When BaZrSi3O9 [P-6c2] is calculated with DFT-r2SCAN, the hydrostatic charge constant (d$_h$) is 0.0 pC/N, the largest shear component of the piezoelectric tensor d$_{ij}$ is 3.3 pC/N and the maximum thickness-shear electromechanical coupling coefficient k² is 0.7 %.

We ran r2SCAN+rVV10 on Sc$_6$CoSb$_2$ [P-62m, No. 189] and found that its magnetic moment is 0.37 μB per atom.

We ran r2SCAN, intrinsic part, bands filled at 300 K on BiIn$_4$Te$_3$ [R-3m, No. 166] and found that its r2SCAN SHC is 270 ħ/e S/cm and its r2SCAN spin Hall conductivity with spin polarization parallel to the spin current is 85 ħ/e S/cm.

When a LaMg$_4$Ni(2 1 1) slab [Pmma, No. 51] (spin-restricted) is calculated with DFT-r2SCAN, the surface energy is 0.86 J/m².

We ran DFT-r2SCAN on Sr$_2$Ca$_2$Bi$_2$O [I4/mmm, No. 139] and found that its E$_f$ is -1.78 eV/atom.

When AgHg$_2$GaSe$_4$ [I-42m, No. 121] is calculated with QSGW with the vertex, the QP energy gap at the vertex-corrected QSGW level is 0.76 eV and the minimum direct band gap from QSGW with vertex corrections is 0.76 eV.

We ran DFT-r2SCAN on a SmNiSb$_2$(0 0 1) slab [P4/nmm, No. 129] (spin-restricted) and found that its surface energy is 0.81 J/m².

When a Ni$_3$RhSi$_4$(0 0 1) slab [Pm, No. 6] (spin-restricted) is calculated with DFT-r2SCAN, the surface energy is 1.95 J/m².

We ran AMSET without the carriers' screening of phonons (r2SCAN's bands fitted to HSE06's, with spin-orbit coupling) on MgHg2Te3 [Imm2] (temperature: 600, bands: hse06, carriers: electrons, doping: 19) and found that its AMSET electron drift mobility at T = 600 K is 257 cm²/Vs, its AMSET-calculated n-type mobility at 600 K along the axis with the second-highest mobility is 238 cm²/Vs, its polar optical phonon (POP) fraction of intrinsic electron scattering at 600 K is 97 %, its inverse electron lifetime due to polar phonons in the impurity-free crystal at 600 K is 72.6 per ps, its μ$_n$ from AMSET at 600 K and 10¹⁹ electrons/cm³ is 180 cm²/Vs and its electrical conductivity σ calculated with AMSET for 10¹⁹ cm⁻³ electron doping at 600 K is 288 S/cm.

We ran r2SCAN+rVV10 on CdIn$_2$SnAs$_4$ [I-42m, No. 121] and found that its ρ is 5.63 g/cm3, its decomposition energy (negative if stable) is 1 meV atom⁻¹, its cohesive energy (E$_{coh}$) is 3.06 eV/atom and its DOS at the Fermi level is 0.00 per eV per atom.

We ran DFT-HSE06 on Ag$_2$BeGeO$_4$ [I-4, No. 82] and found that its calculated minimum direct band gap is 2.52 eV.

We ran r2SCAN+U on LiCuV2O6 [R3, #146] and found that its E$_f$ is -2.11 eV/atom.

When La$_3$Os$_2$O$_{10}$ [C2/m, No. 12] is calculated with r2SCAN+DMFT at 600 K, paramagnetic, with an assumed rate for phonons, the dc resistivity ρ at T = 600 K (DMFT) is 1379 μΩ cm.

We ran Boltzmann equation in r2SCAN+rVV10, with Si's mass set to 72.6 on Cu$_2$HgSiTe$_3$S [Cm, No. 8] (temperature: 300, mass of: Si, mass: 72.6) and found that its orientation-averaged phonon thermal conductivity at 300 K from the Boltzmann transport equation using r²SCAN and a modified mass for one element is 1.30 W/m-K, its r2SCAN Boltzmann-transport lattice thermal conductivity κ$_l$ along the best-conducting direction at 300 K after mass substitution on one element is 1.49 W/m-K, its smallest principal component of the lattice thermal conductivity tensor at 300 K from the Boltzmann transport equation with r²SCAN and a modified mass for one element is 1.08 W/m-K, its ratio of κ$_{ph}$ along the most conductive direction to that along the least conductive at 300 K with one element assigned a different mass (Boltzmann transport, r²SCAN meta-GGA) is 1.38, its direction-averaged κ$_L$ at 300 K without isotope scattering (r2SCAN phonon BTE, modified atomic mass for one element) is 1.31 W/m-K and its r²SCAN BTE mode-averaged phonon linewidth normalized by frequency at 300 K with mass substitution on one element is 3.41 %.

We ran r2SCAN, Reuss's bound at 300 K on τ-Hf$_2$Ni$_{21}$B$_6$ and found that its r2SCAN Reuss-averaged bulk modulus at 300 K is 233.8 GPa.

We ran DFT-r2SCAN on samarium cobaltate perovskite and found that its E$_f$ is -2.56 eV/atom.

When ordered CdSiAs$_{1.5}$P$_{0.5}$ [C2, No. 5] is calculated with DFT-HSE06, the calculated minimum direct band gap is 1.73 eV, the calculated band gap with SOC is 1.69 eV, the ρ is 4.79 g/cm3 and the decomposition energy (negative if stable) is 3 meV atom⁻¹.

We ran Boltzmann equation in the hybrid HSE06, with Au's mass set to 63.5 on LuAuO$_2$ [R-3m, No. 166] (temperature: 300, mass of: Au, mass: 63.5) and found that its average lattice thermal conductivity at 300 K from the Boltzmann transport equation (HSE06, mass of one element changed) is 20.01 W/m-K, its phonon thermal conductivity κ$_{ph}$ in the best heat-conducting direction at 300 K from HSE06 Boltzmann transport, with the mass of one atomic species altered is 24.19 W/m-K, its lowest directional κ$_L$ at 300 K from the HSE06 phonon Boltzmann transport equation with one element's mass modified is 17.93 W/m-K, its κ$_{ph}$ along the most conductive direction divided by κ$_{ph}$ along the least conductive at 300 K (Peierls–Boltzmann equation, HSE06, one element's mass artificially changed) is 1.35, its isotopically pure κ$_{lat}$ at 300 K (orientational average, phonon BTE, HSE06, mass substitution on one element) is 20.02 W/m-K and its mean relative phonon linewidth at 300 K (BTE, HSE06, one element's mass changed) is 1.70 %.

When ScTi2Pb [Cmcm] is calculated with DFT-r2SCAN, the modulus of rigidity (G) is 36 GPa and the Young's modulus E is 94 GPa.

When La$_4$Ti$_2$SnO$_{12}$ [R-3, No. 148] is calculated with DD-RSH-CAM with spin-orbit coupling, the calculated band-gap energy is 6.35 eV.

When ordered AgGaTe$_{0.5}$Se$_{1.5}$ [C2, No. 5] is calculated with DFT-HSE06, the E$_f$ is -0.53 eV/atom.

When ordered Hf$_{0.8}$Zr$_{0.2}$N [I4/m, No. 87] is calculated with phonons alone in r2SCAN, at 300 K, the r2SCAN electron mean free path at 300 K is 4.6 nm.

We ran DFT-r2SCAN on InGaS3 [Cmc21] and found that its optical dielectric constant calculated with r2SCAN is 5.94.

We ran HSE06, on the structure from r2SCAN on Ho3ScO6 [R-3] and found that its HSE06 electronic dielectric constant is 3.65.

When monoclinic InVO4 [C2/m] is calculated with DFT-HSE06, the calculated band-gap energy is 4.68 eV.

We ran DD-r2SCANH with spin-orbit coupling on Li3Nb3TeO12 [R3] and found that its calculated band-gap energy is 5.17 eV.

As measured, SiO2 (P42/mnm) has an optical gap of 8.75 eV (single crystal, 290 K, optical absorption threshold). We ran DFT-HSE06 on silicon(IV) oxide (SiO$_2$) [P2$_1$2$_1$2$_1$, No. 19] and found that its calculated minimum direct band gap is 7.50 eV.

Measurements on Mg2GeO4 (spinel, Fd-3m) find an optical gap of 5.1 eV (film, spectroscopic ellipsometry). When spinel magnesium orthogermanate is calculated with DFT-HSE06, the calculated minimum direct band gap is 5.22 eV and the calculated band gap with SOC is 5.21 eV.

We ran AMSET without the carriers' screening of phonons (r2SCAN's bands fitted to HSE06's, with spin-orbit coupling) on HgCd$_2$Se$_3$ [Cc, No. 9] and found that its polar optical phonon (POP) fraction of intrinsic hole scattering at 300 K is 95 %, its best-to-worst-axis S²σ ratio at 300 K from AMSET, at the hole concentration that maximises the best-axis S²σ is 1.0, its p-type PF_max (AMSET, best axis, 300 K) is 6.2 μW/(cm K²), its hole conductivity σ$_p$ from AMSET (10¹⁹ holes/cm³, 300 K) is 36 S/cm and its AMSET-calculated mobility at 300 K for a hole concentration of 10¹⁹ cm⁻³ is 22 cm²/Vs.

When CdI2-type silicon(IV) sulfide is calculated with a thermal average over PBEsol's bands (fitted to HSE06's), the electron conductivity mass m*$_c$ from the HSE06 band structure is 0.390 mₑ.

When K$_3$MnO$_3$ [P2$_1$/c, No. 14] is calculated with Boltzmann equation in r2SCAN (remark: without scattering by spins), the r2SCAN anisotropy ratio (max/min) of the lattice thermal conductivity κ$_L$ at 300 K is 1.57, the smallest principal value of the lattice thermal conductivity tensor at 300 K calculated with the r²SCAN functional is 1.36 W/m-K and the average κ$_L$ at 300 K (BTE, r2SCAN) is 1.63 W/m-K.

When Bi3.5La0.5Ti3O12 (alloy) is measured, the static permittivity is 112 (at 1 MHz, polymeric precursor method). When LaBi$_7$Ti$_6$O$_{24}$ [P1, No. 1] is calculated with DFT-HSE06, the static k value is 85.7.